1. Cr3Si in Pm-3n, -1.2% biaxial strain in the (110) plane: r2SCAN meta-GGA atomic volume 11 Å³/atom [lab value: unstrained Cr3Si (Pm-3n): volume 11.81 Å³/atom (diffraction)]
2. Al$_{4}$Fe$_{5}$Si in P4/mmm, -1.5% isotropic strain within the (110) plane: PET-OMat-S (machine-learned potential) atomic volume 11 Å³/atom
3. ZnMg$_{2}$O$_{3}$ in Immm: rigid-ion Morse (force field) (remark: doubtful: it relaxed to a cell whose proportions differ from the given one's by over 8%) atomic volume 10 Å³/atom
4. GaRhFeZr in F$\bar{4}$3m, at 6 gigapascals: MS-B86bl atomic volume 14 Å³/atom
5. β-Ga$_{2}$O$_{3}$ in C2/m, at 10 gigapascals: GFN1-xTB (tight binding) atomic volume 10 Å³/atom [lab value: Ga2O3 (C2/m) at ambient pressure: volume 10.44 Å³/atom (273 K, diffraction)]
6. CuLaO$_{2}$ in C2/m: MACE-MPA-0+D3(BJ) (machine-learned potential) atomic volume 18 Å³/atom [lab value: CuLaO2 (R-3m): volume 18.10 Å³/atom (diffraction)]
7. PbSn$_{4}$GeS$_{2}$Te$_{4}$ in Cm: r2SCAN meta-GGA atomic volume 30 Å³/atom
8. Rb$_{2}$PI$_{5}$ in I4mm: r2SCAN meta-GGA atomic volume 46 Å³/atom
9. SrMgZnAl in F-43m, at 1.5 GPa: DFT (PBEsol) atomic volume 22 Å³/atom
10. Ga$_{5}$InSb$_{6}$ in R3, -2% isotropic strain within the (0001) plane: DFT-LDA atomic volume 28 Å³/atom
11. ScZr in Pmma, superlattice with a 1 + 1 repeat: BLYP atomic volume 24 Å³/atom
12. LiTlInNbTe4 in I222: PET-OMat-S (machine-learned potential) atomic volume 33 Å³/atom
13. Li2GaF5 in P4/mmm: DFT (PBEsol) atomic volume 14 Å³/atom
14. Sr$_{3}$N$_{2}$ in P$\bar{3}$m1: HSE06 hybrid DFT atomic volume 24 Å³/atom
15. Ga$_{2}$Mg$_{2}$O$_{5}$ in R3m: PBEsol+U atomic volume 11 Å³/atom
16. SnInNi$_{2}$ in P$\bar{6}$m2: MACE-MPA-0 (machine-learned potential) atomic volume 18 Å³/atom
17. MoTiS$_{4}$ in R3m, -0.8% uniaxial deformation along [1$\bar{1}$00]: r2SCAN+D3(BJ) atomic volume 18 Å³/atom
18. Hg2Zn3S3Te2 in Cm: PET-OMat-S (machine-learned potential) atomic volume 26 Å³/atom
19. TaSiC2 in P63mc: BEEF-vdW atomic volume 12 Å³/atom
20. CoI$_{3}$ in R$\bar{3}$: vdW-DF-cx atomic volume 30 Å³/atom
21. Rh$_{3}$BaGe$_{2}$ in P6/mmm: DFT (PBEsol) atomic volume 18 Å³/atom
22. Ni$_{3}$Cd$_{2}$Si in R$\bar{3}$m: DFT-LDA atomic volume 13 Å³/atom
23. LiZrSe2 in P-3m1, +0.75% uniaxial strain along [0001]: r2SCAN+SOC atomic volume 20 Å³/atom
24. VHfS$_{2}$Se$_{2}$ in P2/m: r2SCAN+D3(BJ) atomic volume 21 Å³/atom